{"compound": "ordered Zr0.5Ti0.5Se2.5S0.5", "space_group": "Pm", "method": "r2SCAN+D3(BJ)", "volume [Å³/atom]": 22.3}
{"compound": "CsInMo2O8", "space_group": "P-3m1", "method": "GGA-PBEsol", "volume [Å³/atom]": 20.1}
{"compound": "Mg2Sr", "space_group": "I4_1/amd", "method": "PET-OMat-S (machine-learned potential)", "volume [Å³/atom]": 31.2, "experimental value": "Mg2Sr (P63/mmc): volume 31.40 Å³/atom (diffraction)"}
{"compound": "Cs2SeS2", "space_group": "Cmc21", "method": "r2SCAN+D3(BJ)-ATM", "volume [Å³/atom]": 34.7}